Simulation summary

Task: estimate the HSE06 result for CuCa2O3 (Immm) (uniaxial strain ε = -1% along [100]).
Answer: density of states within about 0.2 eV of the Fermi level 0.087 states/eV per atom, energy relative to the unstrained cell 0.710 meV/atom and uniaxial stress, positive in tension -1.854 GPa

Task: estimate the LAK result for PtCoSi4 (P4/mmm) (under 6 GPa).
Answer: density of states within about 0.2 eV of the Fermi level 0.210 states/eV per atom

Q: What does r2SCAN give for Ba4TeSeH4 (Cmmm)?
A: The volume is 26 Å³/atom.

Task: estimate the r2SCAN+D3(BJ) result for wolframite-type MoMgO4 (under 2 GPa).
Answer: volume 11 Å³/atom
In the lab, MoMgO4 (C2/m) at ambient pressure shows a volume of 13.23 Å³/atom (293 K, diffraction).

Q: What does r2SCAN give for CoCuAl (I4mm) (-2.4% uniaxial strain along [110])?
A: The density of states within about 0.2 eV of the Fermi level is 0.456 states/eV per atom, the mean Fermi velocity is 4.173 10⁵ m/s, the Drude plasma energy (mean over directions) is 4.632 eV, the resistivity times mean free path, ρλ (mean over directions) is 11.27 10⁻¹⁶ Ω m², the energy relative to the unstrained cell is 4.486 meV/atom and the uniaxial stress, positive in tension is -5.107 GPa.

Q: What does LDA give for InZnAgMn (P4mm) (uniaxial strain ε = -0.75% along [110])?
A: The magnetic moment is 0.9 μB/atom.

Q: What does PBEsol give for WLaN2 (P4/mmm)?
A: The bulk modulus is 204 GPa.

Q: What does r2SCAN0 give for BiPTe2I2 (Pm)?
A: The theoretical band gap is 1.8 eV.